We ran DD-r²SCAN on Sc on Mg's site next to a vacancy of Mg in MgO (Fm-3m) (in its lowest form at each charge) (remark: the supercell may bias an open shell's anisotropy; not checked against measurements) and found that its lowest (most negative or least positive) strain derivative of the formation energy among defect orientations, (001) biaxial tension, q = 0 is -114 meV/%, its maximum dE_f/dε over defect orientations for biaxial tensile strain in the (001) plane, charge state 0 is -64 meV/%, its minimum ∂E_form/∂ε over orientations, uniaxial tension along [110] with lateral relaxation, charge state 0 is -54 meV/% and its rate of change of the formation energy with uniaxial-stress tensile strain along [110], q = 0, highest value over orientations is -26 meV/%.
When substitutional Be on the Bi site in BiSbTe3 (P2/m) (an ordered alloy, with the pure elements as reservoirs) is calculated with HSE06 (remark: an unsure finite-size correction; not checked against measurements), the defect formation enthalpy with the Fermi energy at midgap is 0.30 eV, the stable charge state q at midgap EF is -1 e and the E_form at the VBM (q = -1) is 0.62 eV.
We ran r2SCAN on a Ga vacancy near the interface of Al2SiO5 on GaN(0001) (1.5 Å into the GaN from interface 2, the N face, (000-1), of GaN against Al2SiO5, at a site bonded to 4 N) (remark: one site in one model; shallow levels aren't counted; the defect moves or rebonds away from this site; includes a wider rearrangement of the stack) and found that its equilibrium trap charge state with the Fermi level at Ev of GaN is 3 e and its stable charge state at the CBM of GaN is -2 e.
When Mg on Si's site next to N on C's site in 4H-SiC (P63mc) (4H polytype, charge 0, spin 1/2, on the hexagonal site of C and the quasi-cubic site of Si, about C1 symmetry, nucleus: C with 3 Si at 1.82 to 1.83 Å and 1 Mg at 2.08 Å, 3.4 Å from the atom with the most spin) is calculated with PBEsol on HSE06 geometries, the A_iso(¹³C) is 3.91 MHz, the ¹³C anisotropic hyperfine parameter b (A∥ = a + 2b) is 4.57 MHz and the N↑ − N↓ in the atom's Voronoi cell is 0.045 electrons.
We ran CCSD(T)//ωB97X-D3(BJ) on the gas-phase dissociative ionization e⁻ + SnMe3(OMe) → SnMe2(OMe)⁺ + CH3 + 2 e⁻ (remark: not checked against measurements) and found that its thermodynamic energy threshold E_thr at 0 K is 9.49 eV.
We ran RPBE//rev-vdW-DF2 on SiH3CH3* → CH3* + SiH3* on Si-terminated Mo3Si(110) with 3.0 CO nm⁻² preadsorbed (1.35 nm² cell) and found that its forward barrier Ea,fwd, referenced to the adsorbed reactant is 0.97 eV, its reverse activation energy relative to the separately adsorbed products is 0.75 eV, its Ea,app (from the gas-phase reactant) is 0.27 eV and its difference in gas-referenced transition-state energy between the covered and clean surfaces (covered − clean) is 0.03 eV.
When substitutional Sc on the Hf site paired with substitutional Sc on the Hf site in HZO (HfZrO4) (Pc) (polar orthorhombic phase, Hf and Zr in alternate (001) planes, charge -1, spin 1/2, about C1 symmetry, nucleus: O with 2 Zr at 2.04 to 2.14 Å and 1 Hf at 2.15 Å, 2.77 Å from the atom with the most spin) is calculated with HSE06 (remark: this charge is never the stable one), the p contribution to the site's PAW-sphere spin magnetisation is 0.022 electrons.
We ran HSE06 on substitutional Sn on the Ga site paired with the Zn vacancy in IGZO (InGaZnO4) (P2/m) (with its cations ordered, net spin 1 μB at charge +2 and 0 μB at charge +1) (remark: one charge is never the lowest (negative U); the carrier changes its orbital on the way; from an extrapolated curve; such barriers missed their lab check, and real ones can be far lower) and found that its classical activation energy for hole capture at charge +1, from the CC diagram is 0.02 eV.
We ran HISS on interstitial F paired with interstitial H in wurtzite gallium nitride (net spin 0 μB at charge +2 and 1 μB at charge +1) (remark: the same atoms are lower as another defect; a lower electronic state was found; it has rearranged away from the named sites; one vibration describes it poorly; the carrier changes its orbital on the way; from an extrapolated curve; such barriers missed their lab check, and real ones can be far lower) and found that its classical barrier to electron trapping by the defect in charge state +2, from configuration-coordinate curves is 0.65 eV, its Eb (Marcus), electron capture, q = +2 is 0.19 eV and its Marcus hole-capture barrier, q = +1 is 0.30 eV.
We ran binary-encounter-Bethe (BEB) theory on G0W0 levels//ωB97X-D3(BJ) on gaseous TiF4(PMe3) (name: tetrafluoro(trimethylphosphine)titanium) (remark: not checked against measurements) and found that its maximum total electron-impact ionization cross section is 20.1 Å² and its peak position of the electron-impact ionization cross section is 90 eV.
When substitutional As on the O site in rutile tin dioxide (P4_2/mnm) (charge +3, As relaxed off the site, like an interstitial beside a vacancy, no free-carrier scattering, 1e20 defects/cm³, averaged over directions) is calculated with HSE06 (partly with r²SCAN force constants) + T-matrix and Boltzmann transport (remark: the same calculation in r2SCAN missed its lab check on dopants that give free carriers; the defect's scattering is probably a little low), the phonon thermal conductivity at room temperature with defect-induced force-constant changes but no mass difference is 22.9 W/m-K.
We ran rev-vdW-DF2 on CHCHCHCHC adsorbed on Al/Cu-terminated η2-CuAl(001) (axes b < c < a) and found that its sum of net atomic Bader charges over the adsorbate is -2.35 e, its work-function difference between the surface with and without the adsorbate, one adsorbate per 1.23 nm² is 0.10 eV and its highest harmonic wavenumber of the adsorbate is 3059 1/cm.
When the reaction Ir(C2H4)2(acac)(g) + N2H4(g) → Ir(s) + 5/2 C2H4(g) + 2 HCN(g) + 2 CO(g) + 7/2 H2(g) (acac: acetylacetonate) is calculated with optB88-vdW//rev-vdW-DF2 (remark: this method missed its lab check, putting depositions too far uphill), the reaction energy (electronic) is 5.12 eV, the Gibbs free energy of reaction at 200 °C and 1 bar partial pressure of each gas is -1.63 eV, the Gibbs free energy of reaction at 300 °C and 1 bar partial pressure of each gas is -2.80 eV and the Gibbs free energy of reaction at 400 °C and 1 bar partial pressure of each gas is -3.96 eV.
We ran LDA on r²SCAN+rVV10 geometries on an unsupported ultrathin film of rutile-phase TiO2 (P42/mnm) consisting of 6 cation planes parallel to (110) (2×1 cell, bare, doped with 1 Ce for Ti per 38 Å² cell, dopants in the outermost cation layer) (remark: not checked against measurements) and found that its solution energy (taking up fluorite CeO2 and giving off rutile TiO2) is 1.139 eV per Ce and its vacuum-level step change ΔΔE_vac (doped minus undoped, dopant side minus opposite side) is -1.66 eV.
We ran r2SCAN on N on O's site in HfO2 (Pca21) (charge +2, at a 3-fold site of O, C1 symmetry, atom: the defect's N, with 1 O and 2 Hf as neighbours) and found that its highest local vibrational mode (LVM) frequency with only this atom allowed to move is 760 1/cm, its Einstein-oscillator wavenumber ν̃_E for one atom vibrating along its second-stiffest axis in an otherwise rigid lattice is 665 1/cm and its lowest principal Einstein frequency of the atom with the rest of the lattice held fixed is 343 1/cm.
When an O atom (neighbours Ga at 1.85 Å (which has 4 O), Zn at 1.91 Å (4 O), In at 2.23 Å (5 O), In at 2.24 Å (6 O); 3.13 Å from the defect) at an O vacancy (charge +2; the missing O was bonded to 1 In and 2 Ga; nearest metals Ga at 1.7 Å, Ga at 2.2 Å, In at 2.3 Å, Zn at 3.1 Å and In at 3.3 Å) in In-Ga-Zn oxide (amorphous, 2:1:1 metal atomic ratio) (1 eV broadening, energy scale calibrated to ZnO's measured peak) is calculated with r²SCAN with half a core hole (remark: not checked against measurements; a learned potential made the glass; includes a lasting rearrangement of the glass), the O K-edge absorption intensity at the top of peak 1 of 6 (as a cross section) is 0.78 Mb, the absolute height of the 2nd of 6 peaks in the oxygen K-edge absorption spectrum is 1.00 Mb, the σ_abs at the 3rd of 6 O K-edge peaks is 1.17 Mb, the cross section at the 4th of 6 maxima in the O K-edge XANES is 0.68 Mb, the cross section at the 5th of 6 maxima in the O K-edge XANES is 0.67 Mb and the cross section at the 6th of 6 maxima in the O K-edge XANES is 0.46 Mb.
We ran r²SCAN+rVV10//rev-vdW-DF2 on the reaction Ru(CH2CHCH2)2* → Ru(CH2CHCH2)(CH2CCH2)* + H* on Ru(0001) (remark: the same calculation in rev-vdW-DF2 missed its lab check) and found that its forward barrier Ea,fwd, referenced to the adsorbed reactant is 0.55 eV.
When a periodically ordered alloy containing 1 S_Mo per 16 Mo lattice sites in molybdenum (Mo) (Im-3m) (neutral Mo15S cell of symmetry P4mm) is calculated with PBEsol, the mean a-axis lattice parameter in terms of the host cell is 3.122 angstrom.
When an O atom (neighbours Zn at 2.03 Å (which has 5 O), Zn at 2.06 Å (5 O), In at 2.08 Å (5 O), In at 2.32 Å (5 O)) in In-Ga-Zn oxide (amorphous, 5:1:3 metal atomic ratio) (defect-free, quenched sample 6, 1 eV broadening, energy scale calibrated to ZnO's measured peak) is calculated with r²SCAN with half a core hole (remark: such values missed their lab check; a learned potential made the glass), the O K-edge NEXAFS peak position (5th of 5) is 544.1 eV.
When an O vacancy with added 2 H near the interface of SiO2 on the polar faces of 4H-SiC (2.6 Å into the amorphous SiO2 from interface 1, the Si face, (0001), of 4H-SiC against SiO2) is calculated with r2SCAN (remark: one site in one model; not checked against measurements), the Eb relative to 2 free H atoms (positive if bound), at fixed charge q = 0 is 5.19 eV, the binding energy (positive if bound) relative to 2 free H atoms (Fermi level at mid-gap of 4H-SiC) is 5.19 eV and the binding energy (positive if bound) relative to 2 free H atoms (Fermi level at the CBM of 4H-SiC) is 5.19 eV.
When a cluster of 5 Bi atoms on the bare ZrN(100) surface (lowest form found, unreacted with the surface) is calculated with PBEsol (remark: the same calculation in r2SCAN+rVV10 missed its lab check; the program warned about an electronic state), the cluster binding energy per atom vs. separated adatoms on the surface (positive = bound) is 0.00 eV, the binding energy of one atom to the rest of the adsorbed cluster, relative to an isolated adatom (positive if bound) is 0.03 eV, the Eb = (E_slab + n E_atom − E_cluster/slab)/n is 3.09 eV and the energy to split into supported clusters of 3 and 2 atoms is 0.67 eV.
We ran DD-PBE0 on HSE06 geometries on substitutional Cl on the O site paired with substitutional Ga on the Al site in α-alumina (R-3c) (charge 0, spin 1/2, about C1 symmetry) (remark: this charge is never the stable one) and found that its total spin-up minus spin-down population of the Al atoms is 0.02 electrons, its total spin-up minus spin-down population of the Cl atoms is 0.05 electrons, its total spin-up minus spin-down population of the Ga atoms is 0.46 electrons and its total spin-up minus spin-down population of the O atoms is 0.47 electrons.
When a (001) slab of iridium monosilicide (IrSi) (Pnma) (MnP-type structure, axes b < a < c, 18.8 Å slab, relaxed in the 1×1 cell, cut between atomic planes 0.79 Å apart, with Si outermost on both sides) is calculated with r2SCAN (remark: r2SCAN probably overstates the clean faces' magnetism), the workfunction is 4.89 eV. Measurements on IrSi (Pnma) find a work function of 5.08 eV (photoemission in UHV).
When an O atom (bonded to 1 In and 3 Zn; 3.84 Å from the defect) at interstitial H (charge -1; as a hydroxyl; nearest metals Zn at 2.4 Å, Zn at 2.5 Å, Zn at 2.7 Å, Zn at 2.8 Å and Zn at 2.8 Å) in amorphous indium-zinc oxide (1:5 In:Zn) is calculated with LAK on r²SCAN geometries (remark: such values missed their lab check; a learned potential made the glass; it may ionize in a larger cell; metals trap two of the electrons, and in HSE06 such forms are almost never as stable as charge +1), the NQCC C_Q for ¹⁷O is 2.98 MHz.